Simulation summary

Within M06-SX, rock-salt ScN is found to have a calculated energy gap of 1.16 eV. In the lab, ScN (Fm-3m) shows a band gap of 1.2 eV (rock salt, ARPES).
Within hybrid DFT (HSE06), a neutral Au-on-Ge antisite defect in La₂AuGe (P2₁/m) (32-atom cell, from the pure elements) (remark: doubtful: it includes the strain energy of another functional's geometry) is found to have an E_form of 0.27 eV.
A neutral P-on-Ag antisite defect in a sheet of Ag₂CdP₂S₆ (33-atom cell) was studied in DFT (PBEsol), where its calculated largest gap near E_F equals 1.036 eV and its calculated energy gap between occupied and unoccupied states equals 1.036 eV.
Ni₈B₃C (P422) was studied in PET-OMat-S (machine-learned potential), where its bulk modulus equals 249 GPa.
The (110) surface of NbCo3Al2 (P4/mmm) (7.8 Å film) was studied in MACE-MPA-0 (machine-learned potential), where its E_surf equals 2.04 J/m2.
Ca2Pd6Sn (P-3m1) was studied in DFT (PBEsol) (remark: without LO-TO splitting), where its highest optical phonon frequency at Γ equals 255 cm^-1.
Within SCAN+rVV10, the (100) surface of IrB (Pnma) (11.5 Å film) is found to have a calculated energy gap of 0.00 eV.
Within hybrid DFT (HSE06), the (100) face of TaNb₇ (I4/mmm) (9.2 Å film) is found to have a DOS within ~0.2 eV of E_F of 1.078 states/eV per atom.
Within GW (G0W0@PBEsol), Li3Ba2TaN4 (C2/c) is found to have a calculated minimum direct band gap of 3.387 eV.
TaCo₂ (Fd-3m) was studied in DFT (r2SCAN), where its DOS within ~0.4 eV of E_F equals 1.005 states/eV per atom, its degree of spin polarisation around E_F equals 1.33 % and its maximum atom-resolved spin moment equals 1.397 μB.
MgSc₂Au (P4/mmm) was studied in DFT (LDA), where its DOS within ~0.4 eV of E_F equals 0.798 states/eV per atom.
Within rVV10, a two-dimensional (2D) nanosheet of HfZrNbS₆ (P312) (4 layers) is found to have a DOS within ~0.2 eV of E_F of 0.521 states/eV per atom.
A neutral Sn-on-Rh antisite defect (9-fold site) in HfRhSn (P-62c) (36-atom cell, from the pure elements) was studied in AM05 (remark: doubtful: it includes the strain energy of another functional's geometry), where its E_form equals 3.87 eV.
Within hybrid DFT (HSE06), the (101) face of HgGa₂Po₄ (I-42m) (5.5 Å film) is found to have a calculated minimum direct band gap of 1.685 eV.
PS₂ (P-3m1) was studied in r²SCAN+rVV10, where its volume equals 18.0 Å^3/atom.
Zr2TiMo3N6 (P312) was studied in mBEEF, where its DOS within ~0.4 eV of E_F equals 0.334 states/eV per atom.